{"compound": "hexagonal AgGdGe", "space_group": "P-62m", "system": "+1.6% biaxial (0001) strain at constant perpendicular cell length", "method": "LDA", "density of states within about 0.2 eV of the Fermi level [states/eV per atom]": 0.207, "spin polarisation near the Fermi level [%]": -26.09, "largest spin moment on one atom [μB]": 6.932}
{"compound": "La₂O₇Zr₂ pyrochlore", "system": "-1.6% [001] uniaxial strain", "method": "PET-OMAD-S (machine-learned potential)", "volume [Å³ per atom]": 14.3, "experiment": "unstrained La2O7Zr2 (Fd-3m): volume 14.35 Å³/atom (diffraction)"}